hexagonal zinc(II) sulfide (ZnS) [P6_3/mmc, No. 194] by WC (remark: doubtful: it includes the strain energy of another functional's geometry) -> energy relative to the P63mc (form 1) structure 212.5 meV/atom
hexagonal CaHgGeSb2 [P-6m2, No. 187], biaxial ε_∥ = -0.8%, (0001) plane by PET-OMAD-S (machine-learned potential) -> volume 29.1 Å³ per atom
hexagonal MoSSe [P-6m2, No. 187], biaxial ε_∥ = -1.5%, (0001) plane by GFN1-xTB (tight binding) (remark: doubtful: it relaxed to a cell whose proportions differ from the given one's by over 8%) -> calculated band gap 0.72 eV [lab value: MoSSe (P3m1): band gap = 1.96 eV (film, 1 layer, 13 K, scanning tunnelling spectroscopy)]
monoclinic CuIn4 [C2/m, No. 12] by DFT (PBE) -> calculated band gap 0.00 eV